DFT results

Calculations on BaPd2As2 (barium palladium arsenide) (C2/m) with AM05 (remark: doubtful: it includes the strain energy of another functional's geometry) yield an E_f of -0.73 eV atom⁻¹.

Calculations on the Au-In compound AuIn3 (C2/m) with RPBE+D3 (remark: doubtful: it includes the strain energy of another functional's geometry) yield an E_f of -0.05 eV atom⁻¹.

With LDA, we obtain for HgCdTe2 (mercury cadmium telluride) (R3m) (at the lattice parameters of HgZnTe2) (remark: doubtful: the gap is so narrow that the bands may be crossed or inverted) a computed band gap E_g of 0.04 eV.

With GFN1-xTB (tight binding), we obtain for SnGe6C (P3m1) (+1% uniaxial deformation along [0001]) a computed band gap E_g of 0.00 eV.

With WC, we obtain for Lu2TaNbO8 (lutetium tantalum niobium oxide) (P2) (remark: doubtful: it includes the strain energy of another functional's geometry) an E_f of -3.41 eV atom⁻¹.

Calculations on GeSi5N8 (Pm) with HSE06 yield a computed lowest direct bandgap of 5.925 eV.

With PBE+D3(BJ), we obtain for GaAuSSe (R3m) an electronic DOS in a window of about ±0.2 eV centered on the Fermi energy of 0.174 states/eV per atom and a mean Fermi speed of 3.480 10⁵ m/s.

Calculations on TiW2GeSi5 (I4mm) (+3% biaxial strain parallel to (001)) with LDA yield an electronic DOS in a window of about ±0.2 eV centered on the Fermi energy of 0.263 states/eV per atom.

Calculations on simple cubic Bi (Pm-3m) with PBE yield an elastic stiffness c44 of 6.25 GPa.

Calculations on Co4N (Pm-3m) (+2.4% uniaxial strain along [111]) with PBEsol yield a unit-cell edge length a of 3.680 angstrom, a density of 8.330 g/cm³, a nearest-neighbor distance averaged over all atoms of 1.987 angstrom, a smallest first-neighbour distance of nitrogen of 1.840 angstrom, a maximum distance from N to its first-shell neighbors of 1.840 angstrom and an average transverse strain of -0.800 %. In experiments on unstrained Co4N (Pm-3m), a = 3.738 Å.

With PBE, we obtain for ZnHgSeTe (R3m) (remark: doubtful) a c of 21.74 angstrom.

Calculations on Li2CrTe2 (lithium chromium telluride) (P-4m2) with PBE yield a V/N of 26.4 Å3/atom.

Calculations on AlBC (P-6m2) with r2SCAN yield a V/N of 9.5 Å3/atom.

Calculations on Ag6ZnMg (P4/mmm) with PET-OMAD-S (machine-learned potential) yield an elastic stiffness c44 of 51.39 GPa.

Calculations on TaCo2Sn (Fm-3m) with LDA (remark: doubtful: the smearing may have much effect on the result) yield an electronic DOS in a window of about ±0.2 eV centered on the Fermi energy of 1.212 states/eV per atom, a mean Fermi speed of 1.756 10⁵ m/s, a spin polarization P close to the Fermi level of -44.80 % and a largest local spin magnetic moment μ_spin of 0.519 μ_B.

With PBE+D3(BJ), we obtain for SbAlSeTe2 (R3m) (remark: doubtful) an electronic DOS in a window of about ±0.2 eV centered on the Fermi energy of 0.040 states/eV per atom.